SnCu2S3 (Imm2), at 6 GPa by PET-OMAD-S (machine-learned potential) (remark: without LO-TO splitting) => highest phonon wavenumber at q = 0 (without LO–TO splitting) 375 cm⁻¹
PtRhIrTi (Pmmm), +1.5% uniaxial strain along [100] by r2SCAN (remark: without LO-TO splitting) => highest phonon wavenumber at q = 0 (without LO–TO splitting) 220 cm⁻¹
1T-NbSe2 (P-3m1) by r2SCAN+D3(BJ) (remark: without LO-TO splitting) => highest phonon wavenumber at q = 0 (without LO–TO splitting) 311 cm⁻¹
In2Au2Sb (P-3m1), -3% uniaxial strain along [11-20] by PBEsol (remark: without LO-TO splitting) => highest phonon wavenumber at q = 0 (without LO–TO splitting) 142 cm⁻¹
Ta4N3 (I4/mmm), +0.8% uniaxial strain along [001] by PBEsol (remark: without LO-TO splitting) => highest phonon wavenumber at q = 0 (without LO–TO splitting) 625 cm⁻¹
chalcopyrite-type SnZnP2, +1.5% uniaxial strain along [110] by r2SCAN (remark: without LO-TO splitting) => highest phonon wavenumber at q = 0 (without LO–TO splitting) 352 cm⁻¹
SnHgLi2SeTe3 (Cm) by HSE06 (remark: without LO-TO splitting) => highest phonon wavenumber at q = 0 (without LO–TO splitting) 345 cm⁻¹
In2PSb (R3m) by LDA (remark: without LO-TO splitting) => highest phonon wavenumber at q = 0 (without LO–TO splitting) 314 cm⁻¹
Cd3MgS3Te (P3m1) by PBEsol (remark: without LO-TO splitting) => highest phonon wavenumber at q = 0 (without LO–TO splitting) 343 cm⁻¹
SnMg3S4 (P4/mmm), +5.4% shear strain between [100] and [001] by r2SCAN (remark: without LO-TO splitting) => highest phonon wavenumber at q = 0 (without LO–TO splitting) 316 cm⁻¹
Cu2LiRbBr4 (I222) by HSEsol (remark: without LO-TO splitting) => highest phonon wavenumber at q = 0 (without LO–TO splitting) 312 cm⁻¹
CuPN2 (I-42d) by r2SCAN+D3(BJ) (remark: without LO-TO splitting) => highest phonon wavenumber at q = 0 (without LO–TO splitting) 1028 cm⁻¹
Sn2CdPbS4 (P2/m) by MACE-MPA-0 (machine-learned potential) (remark: without LO-TO splitting) => highest phonon wavenumber at q = 0 (without LO–TO splitting) 244 cm⁻¹
ordered In0.2Ga0.8N (R3m) by r2SCAN (remark: without LO-TO splitting) => highest phonon wavenumber at q = 0 (without LO–TO splitting) 737 cm⁻¹
MoSi2 (P4/mmm) by HSE06 (remark: without LO-TO splitting) => highest phonon wavenumber at q = 0 (without LO–TO splitting) 481 cm⁻¹ [experimental value: MoSi2 (I4/mmm): highest zone-centre phonon = 440 cm⁻¹ (Raman scattering)]
C40 VSi2, +0.75% shear strain between [11-20] and [1-100] by r2SCAN (remark: without LO-TO splitting) => highest phonon wavenumber at q = 0 (without LO–TO splitting) 429 cm⁻¹
GaIn2AsPSb (Cm), +1.12% shear strain between [100] and [010] by SOGGA (remark: without LO-TO splitting) => highest phonon wavenumber at q = 0 (without LO–TO splitting) 341 cm⁻¹
VWSiGe3 (Cm) by PET-OMAD-S (machine-learned potential) (remark: without LO-TO splitting) => highest phonon wavenumber at q = 0 (without LO–TO splitting) 343 cm⁻¹
BiLi2RbBr3Cl3 (P1), -0.5% biaxial strain in the (100) plane by PBEsol (remark: without LO-TO splitting) => highest phonon wavenumber at q = 0 (without LO–TO splitting) 284 cm⁻¹
MgCdHg2Se4 (I-42m), -0.8% uniaxial strain along [100] by PBE0 (remark: without LO-TO splitting) => highest phonon wavenumber at q = 0 (without LO–TO splitting) 272 cm⁻¹
beta1-Ni3Si by LDA (remark: without LO-TO splitting) => highest phonon wavenumber at q = 0 (without LO–TO splitting) 345 cm⁻¹
CsHF (C2/m), +1.5% uniaxial strain along [100], other dimensions held by PBEsol (remark: without LO-TO splitting) => highest phonon wavenumber at q = 0 (without LO–TO splitting) 4004 cm⁻¹
BiGaO3 (Pcca), -2.4% uniaxial strain along [001] by r2SCAN (remark: without LO-TO splitting) => highest phonon wavenumber at q = 0 (without LO–TO splitting) 740 cm⁻¹
CrZnF6 (R-3), -1.2% uniaxial strain along [0001] by PBEsol (remark: without LO-TO splitting) => highest phonon wavenumber at q = 0 (without LO–TO splitting) 630 cm⁻¹
AlAgS2 (P3m1), +3% biaxial strain in the (0001) plane by PBEsol (remark: without LO-TO splitting) => highest phonon wavenumber at q = 0 (without LO–TO splitting) 418 cm⁻¹
ScLuRb2S4 (P2/m) by MACE-MPA-0 (machine-learned potential) (remark: without LO-TO splitting) => highest phonon wavenumber at q = 0 (without LO–TO splitting) 285 cm⁻¹
SnSi5 (I-4m2) by PBEsol (remark: without LO-TO splitting) => highest phonon wavenumber at q = 0 (without LO–TO splitting) 476 cm⁻¹
GaLi3 (Fm-3m), -1.2% biaxial strain in the (110) plane by LDA (remark: without LO-TO splitting) => highest phonon wavenumber at q = 0 (without LO–TO splitting) 444 cm⁻¹
ScOCl (Pmmn) by r2SCAN+D3(BJ) (remark: without LO-TO splitting) => highest phonon wavenumber at q = 0 (without LO–TO splitting) 594 cm⁻¹
MgGeN2 (P63/mmc) by PET-OMat-S (machine-learned potential) (remark: without LO-TO splitting) => highest phonon wavenumber at q = 0 (without LO–TO splitting) 990 cm⁻¹
K2CoF2Br2 (C2/m), +1% biaxial strain in the (001) plane by HSE06 (remark: without LO-TO splitting) => highest phonon wavenumber at q = 0 (without LO–TO splitting) 463 cm⁻¹
Ir2Ti2Ca (I4/mmm), at 5 GPa by PBEsol (remark: without LO-TO splitting) => highest phonon wavenumber at q = 0 (without LO–TO splitting) 319 cm⁻¹